DFT results

When Cu₂ZnI₄ (space group No. 111) is calculated with GFN1-xTB (tight binding), the V/N is 32.8 Å3/atom.
When CaAgSeCl (space group No. 166) (ε_biax = +1.5% in the (0001) plane) is calculated with r2SCAN+D3(BJ), the V/N is 24.2 Å3/atom.
We ran PBEsol+D3 on KLiCu₂Br₄ (space group No. 23) ([010] axis strained uniaxially by -1%) and found that its V/N is 24.2 Å3/atom.
We ran PET-OMAD-S (machine-learned potential) on Ti₃Rh (space group No. 63) and found that its V/N is 15.1 Å3/atom.
We ran sX-LDA on NiAs-type BaO (ε_biax = -3% in the (112̄0) plane) and found that its V/N is 18.6 Å3/atom.
When PtNiGe₂ (space group No. 26) is calculated with HSE06, the V/N is 14.7 Å3/atom.
When ZnGa₂Te₂Se₂ (space group No. 5) is calculated with LDA, the V/N is 26.1 Å3/atom.
We ran PBEsol on Li₃BrICl (space group No. 9) and found that its V/N is 25.1 Å3/atom.
We ran PBEsol on In₂Ga₂BN₅ (space group No. 160) and found that its V/N is 11.9 Å3/atom.
We ran LDA+SOC on CaMgPH (space group No. 129) and found that its V/N is 16.1 Å3/atom.
When Mg3Zn2O5 (space group R-3m) (-1.6% biaxial strain in the (0001) plane) is calculated with r²SCAN, the V/N is 9.2 Å3/atom.
We ran PET-OMat-S (machine-learned potential) on cubic MgO₂ (ε_biax = -1% in the (001) plane) and found that its V/N is 9.7 Å3/atom.
We ran HSE06 on In₂Ga₂PSb₃ (space group No. 156) and found that its V/N is 29.7 Å3/atom.
When Cd₂HfO₄ (space group No. 12) is calculated with r²SCAN, the V/N is 13.5 Å3/atom.
We ran SCAN on BaCa2P2 (space group P-3m1) (+3% uniaxial strain along [11-20]) and found that its V/N is 31.1 Å3/atom.
We ran PBEsol on Ba₄BiAsO₈ (space group No. 65) ([100] axis strained uniaxially by -0.75%) and found that its V/N is 16.4 Å3/atom.
We ran r²SCAN on VSi2 (space group Fddd) (-0.5% biaxial strain in the (100) plane) and found that its V/N is 12.4 Å3/atom. As measured, unstrained VSi2 (P6422) has a volume of 12.82 Å³/atom (diffraction).
We ran r²SCAN on Na₃In₂GaO₆ (space group No. 12) and found that its V/N is 11.9 Å3/atom.
When HfGeSe₄ (space group No. 88) is calculated with HSE12s, the V/N is 22.5 Å3/atom.
We ran HSE06 on CdHgS2 (space group Pmc21) and found that its V/N is 25.7 Å3/atom.
We ran r²SCAN on InGaSSe₂ (space group No. 9) and found that its V/N is 26.5 Å3/atom.
When HfTa₂Cu (space group No. 123) is calculated with PBEsol, the V/N is 17.0 Å3/atom.
When SiSe₂ (space group No. 14) is calculated with HSE06+D3, the V/N is 27.7 Å3/atom. In the lab, SiSe2 (Ibam) shows a volume of 28.28 Å³/atom (diffraction).
When MgCdTe2 (space group Pmc21) is calculated with PET-OMAD-S (machine-learned potential), the V/N is 33.8 Å3/atom.
When Cu₇Al (space group No. 225) is calculated with optB88-vdW, the V/N is 12.2 Å3/atom.
We ran PET-MAD-S 1.6 (machine-learned potential) on zincblende SnSi and found that its V/N is 27.4 Å3/atom.
When Mg6TeS5 (space group P31m) is calculated with r²SCAN, the V/N is 24.1 Å3/atom.
When OsGaIn (space group I4mm) is calculated with PET-OMat-S (machine-learned potential), the V/N is 16.9 Å3/atom.
We ran HSE06 on CuGe2As3 (space group Cc) and found that its V/N is 22.1 Å3/atom.
When BaCuAl₆ (space group No. 123) is calculated with rSCAN, the V/N is 20.4 Å3/atom.
When ScCoIr₂B₂ (space group No. 66) (ε_biax = -1% in the (010) plane) is calculated with r²SCAN, the V/N is 11.9 Å3/atom.
When Ga₃PAsSb (space group No. 44) is calculated with PBEsol, the V/N is 23.6 Å3/atom.